{"formula": "BaSr2CaZn", "sg": "P4/mmm", "xc": "r²SCAN", "intrinsic resistivity at 300 K [uOhm cm]": 83.5}
{"formula": "ThCr2Si2-type Co2SrSi2", "sg": "I4/mmm, tetragonal", "xc": "r²SCAN", "ρ [g/cm^3]": 5.253, "mean nearest-neighbor separation [Å]": 2.432, "lattice parameter along the a axis [Å]": 3.904, "unit-cell parameter c [Å]": 10.86, "average of the 4 shortest interatomic distances from the Si site [Å]": 2.241, "lab value": "a = 3.974 Å (powder X-ray diffraction)"}
{"formula": "Nb6C2ON3", "sg": "Cm, monoclinic", "case": "+2.4% biaxial strain in the (001) plane", "xc": "LDA", "density of states within about 0.4 eV of the Fermi energy [states/eV per atom]": 0.167}
{"formula": "Ta4Ti4SeS3", "sg": "I4mm, tetragonal", "xc": "rVV10", "cell volume per atom [Å^3/atom]": 17.9}
{"formula": "ScZr3N", "sg": "Pm-3m", "xc": "GGA-PBEsol", "K0 [GPa]": 133}
{"formula": "LaSeO3F", "sg": "P-1, triclinic", "case": "-3% uniaxial strain along [001]", "xc": "r²SCAN", "wavenumber of the lowest-lying optical phonon at the Brillouin zone centre (negative if imaginary) [cm⁻¹]": 42.35, "ε∞ (isotropic average)": 2.885, "direction-averaged n(0)": 1.699}
{"formula": "IrKCs2H6", "sg": "Fm-3m, cubic", "xc": "r²SCAN", "cell volume per atom [Å^3/atom]": 17.3}
{"formula": "Zn2TaTi", "sg": "P4/mmm, tetragonal", "xc": "HISS", "cell volume per atom [Å^3/atom]": 15.7}
{"formula": "MoTiSi2", "sg": "Pmm2, orthorhombic", "xc": "LDA", "E_f [eV per atom]": -0.46}
{"formula": "AsSe", "sg": "C2/m", "case": "on the lattice of AuSe", "xc": "rVV10", "density of states within about 0.4 eV of the Fermi energy [states/eV per atom]": 0.584, "frequency of the highest optical mode at Γ in the computed cell [cm⁻¹]": 137.1}
{"formula": "YHf2", "sg": "R-3m", "xc": "r²SCAN", "cell volume per atom [Å^3/atom]": 25.3}
{"formula": "Sc2AlN3", "sg": "I4/mmm", "case": "+2.25% uniaxial strain along [001], other dimensions held", "xc": "HSE", "calculated energy band gap [eV]": 1.41}
{"formula": "TiPtSi", "sg": "F-43m", "case": "+1% biaxial strain in the (001) plane, other dimensions held", "xc": "GW (G0W0 from r2SCAN)", "calculated min. direct gap [eV]": 2.276}
{"formula": "Cd3ZnSb8", "sg": "P1, triclinic", "xc": "HSE", "E_f [eV per atom]": -0.09}
{"formula": "LaSeF", "sg": "R-3m, rhombohedral", "xc": "HSE", "calculated min. direct gap [eV]": 3.418, "lab value": "LaSeF (P4/nmm): band gap = 2.3 eV (powder, diffuse reflectance)"}
{"formula": "Ba4SSe3", "sg": "P4/mmm", "xc": "HSE03", "cell volume per atom [Å^3/atom]": 35.7}
{"formula": "La2CdO2", "sg": "I4/mmm", "xc": "vdW-DF3-opt1", "remark": "without LO-TO splitting", "highest phonon wavenumber at q = 0 (without LO–TO splitting) [cm⁻¹]": 392}
{"formula": "AlGaNiCu", "sg": "P4mm, tetragonal", "xc": "r²SCAN", "density of states within about 0.2 eV of the Fermi energy [states/eV per atom]": 0.222, "average electron speed at the Fermi level [10⁵ m/s]": 9.194, "unscreened plasma energy averaged over polarisation directions [eV]": 6.904, "unscreened plasma energy in the basal plane [eV]": 7.217, "c-axis unscreened plasma energy [eV]": 6.231, "orientationally averaged ρλ figure of merit [10⁻¹⁶ Ω m²]": 10.47}
{"formula": "V5Ge", "sg": "Cmmm, orthorhombic", "case": "at 10 GPa", "xc": "r2SCAN+D3(BJ)-ATM", "cell volume per atom [Å^3/atom]": 12.6}
{"formula": "V2Hf2C3", "sg": "I4/mmm, tetragonal", "xc": "AM05", "remark": "doubtful: it includes the strain energy of another functional's geometry", "E_f [eV per atom]": -0.53}
{"formula": "Al3Co2Sr", "sg": "P6/mmm, hexagonal", "xc": "r2SCAN+rVV10", "cell volume per atom [Å^3/atom]": 16.7}
{"formula": "IrRu3Sc2", "sg": "R-3m, rhombohedral", "xc": "GGA-PBEsol", "elastic tensor component C33 [GPa]": 321.1, "elastic tensor component C44 [GPa]": 72.53, "Poisson's ratio (Voigt–Reuss–Hill average)": 0.358, "longitudinal wave velocity of the polycrystalline aggregate [km s⁻¹]": 5.502, "vt (polycrystal) [km s⁻¹]": 2.587, "θD from elastic constants [K]": 344.2}
{"formula": "SrAs3", "sg": "C2/m, monoclinic", "xc": "SevenNet-l3i5 (machine-learned potential)", "E_f [eV per atom]": -0.59}
{"formula": "AlAs", "sg": "P42/mnm, tetragonal", "xc": "r²SCAN", "calculated energy band gap [eV]": 1.79, "lab value": "AlAs (F-43m): band gap = 2.17 eV (indirect, approximate)"}